Calculated properties

crystal; space group; system; functional; remark; highest Γ-point phonon frequency [cm-1]; expt.
Al3PAs2; Imm2, orthorhombic; -; GGA-PBE; without LO-TO splitting; 409; -
Pb2NiMoO6; Fm-3m, cubic; -; PET-OMat-S (machine-learned potential); without LO-TO splitting; 773; -
zinc blende AlSb; -; -; PBE+D3(BJ); without LO-TO splitting; 320; highest zone-centre phonon 319 cm⁻¹ (infrared reststrahlen reflectivity)
PtZn3Se3Te; P4/mmm, tetragonal; -; PET-OMat-S (machine-learned potential); without LO-TO splitting; 168; -
WMo; R-3m; at 3 GPa; SevenNet-l3i5 (machine-learned potential); "doubtful: it relaxed to a cell whose proportions differ from the given one's by over 8%; without LO-TO splitting"; 174; -
BaSi2; P4_132, cubic; keeping the SrSi2 lattice; GGA-PBE; without LO-TO splitting; 405; BaSi2 (orthorhombic, Pnma): highest zone-centre phonon 486 cm⁻¹ (film, Raman microscopy)
Li2O; Fm-3m; -; PBE+D3; without LO-TO splitting; 551; highest zone-centre phonon 520 cm⁻¹ (antifluorite, powder, Raman spectroscopy)
ordered GeS0.25Se0.75; Imma, orthorhombic; -; DFT-LDA; without LO-TO splitting; 195; -
Ga3Al4As7; R3m, rhombohedral; R3m ordering, 29% unlike pairs; GGA-PBE; without LO-TO splitting; 370; -
Pb2ZrTiO6; Amm2; -; GGA-PBEsol; without LO-TO splitting; 786; -
HfSiS; P4/nmm; -; PBE+D3(BJ); without LO-TO splitting; 379; -
HfSiC2; P6_3mc, hexagonal; -; GGA-PBE; without LO-TO splitting; 799; -